First-principles data

Formula  Symmetry  System  Theory  Remark  Bulk modulus B [GPa]  lab value
TlCuTiSe3  P21/m, #11  -  PET-OMAD-S (machine-learned potential)  -  39  -
BaFe2Ga5  Immm, #71  -  r2SCAN  -  58  -
TiGe2O6  P-31m, #162  on the lattice of ZrGe2O6  PBEsol  -  157  -
AgGaTe2  I-42d  -  LDA  -  58  bulk modulus 41.21 GPa (powder)
NbAs  I41md, #109  on the lattice of NbP  rev-vdW-DF2  -  250  NbAs (tetragonal, I41md): bulk modulus 180 GPa (high-pressure XRD)
Hg3Zn3SSe5  P3m1, #156  on the lattice of Hg3Cd3SSe5  PET-MAD-S 1.6 (machine-learned potential)  -  31  -
ScInPbCl6  P312, #149  -  r2SCAN  -  17  -
Zr2TiPd2Ni2As4  Pm  -  PBEsol  -  147  -
Ba2BiBr  R-3m, #166  on the lattice of Ba2BiI  HSE06  -  14  -
Sr2ZrTiO6  C2/m, #12  -  SevenNet-0 (machine-learned potential)  -  157  -
Ti2Pt3Ni3  Pmmm  -  PET-OMat-S (machine-learned potential)  -  211  -
Mo4TiSSe9  P3m1, #156  -  r²SCAN+rVV10  -  44  -
TiFe4In  F-43m, #216  -  r2SCAN  doubtful  122  -
Co2NiCu2  R-3m, #166  -  SevenNet-0 (machine-learned potential)  -  207  -
MgIrRuFeC  Pmmm, #47  -  PBEsol  not the ground state  214  -
Pd3P2O8  P-1, #2  -  MACE-MPA-0 (machine-learned potential)  -  43  -